At the PBEsol level, the neutral V<sub>Zn</sub> defect in rhombohedral GaZn<sub>3</sub>Nb<sub>2</sub> in R-3m, No. 166 (vs. pure elements, 24 atoms/cell) shows an energy of formation of 1.72 eV.
According to vdW-DF2, CaIrIn4 in Pmma has a volume per atom of 26.3 Å3/atom.
At the PBEsol level, Pb substituting for Sc in Sc3GaO6 in R-3 (1 in 12) shows a substitution energy E<sub>sub</sub> of 7.79 eV.
At the r²SCAN+rVV10 level, Ta4Mo2C5 in C2 shows a density of states N(E) averaged over approximately E<sub>F</sub> ± 0.4 eV of 0.372 states/eV per atom and an alloy formation enthalpy from the C2/m parent compounds Mo<sub>6</sub>C<sub>5</sub> and Ta<sub>6</sub>C<sub>5</sub> of -14.24 meV atom⁻¹.
At the r²SCAN+D3(BJ)-ATM level, monoclinic BiSrO<sub>2</sub>Br in P2<sub>1</sub>/m, No. 11 shows a volume per atom of 22.8 Å3/atom. In the lab, BiSrO2Br (Cmcm) shows a volume of 20.88 Å³/atom (diffraction).
At the r2SCAN level, cubic FeCu<sub>3</sub>Se<sub>4</sub> in P-43m, No. 215 (remark: doubtful) shows a near-E<sub>F</sub> spin polarization of 68.77 %.
According to LDA, a (101)-oriented tetragonal RuNb<sub>2</sub>Ta<sub>2</sub> surface in I4/mmm, No. 139 (9.4 Å thick film) has a workfunction of 3.74 eV.
According to WC, Si substituting for As (site 2 of 2) in a sheet of As2O3 (1 in 8) (remark: doubtful) has a valence band maximum below the vacuum level of 4.70 eV.
At the LDA level, the (101) surface of La4AgAl in P4/mmm (10.9 Å film) (remark: doubtful: it includes the strain energy of another functional's geometry) shows a surface formation energy of 1.04 J m⁻².
According to PBEsol, the Ca<sub>Mg</sub> defect in hexagonal Ga<sub>3</sub>Pd<sub>2</sub>RhMg<sub>3</sub> in P-62m, No. 189 (1/9 substitution) (remark: doubtful: it relaxed to a cell whose proportions differ from the given one's by over 8%) has a substitution energy E<sub>sub</sub> of -0.01 eV.
At the r2SCAN level, V3Mo8 in C2/m shows a cell length a of 9.824 Å, a lattice constant b of 3.105 Å and a c-axis length of 11.16 Å.
According to mBEEF, the neutral V<sub>Al</sub> defect (site 3 of 6) in monoclinic ordered AlAs<sub>0.5</sub>Sb<sub>0.5</sub> in Pm, No. 6 (vs. pure elements, 24 atoms/cell) (remark: doubtful) has an energy of formation of 3.12 eV.
At the PBEsol level, hexagonal Co<sub>7</sub>Ru<sub>5</sub> in P-6m2, No. 187 (remark: doubtful) shows a compression modulus of 268 GPa.
According to r²SCAN+D3(BJ), a (110)-oriented cubic SnSSe surface in F-43m, No. 216 (9.4 Å thick film) has an E<sub>vac</sub> − E<sub>CBM</sub> of 4.98 eV.
According to HSE06+D3(BJ), the neutral S<sub>Pt</sub> defect in trigonal PtHfS<sub>4</sub> in P-3m1, No. 164 (vs. pure elements, 24 atoms/cell) (remark: doubtful: it includes the strain energy of another functional's geometry) has an energy of formation of 3.24 eV.
According to HSE06, the (100) surface of La2Rh2Pd in P4/mbm (3.7 Å film) has a theoretical band-gap energy of 0.00 eV.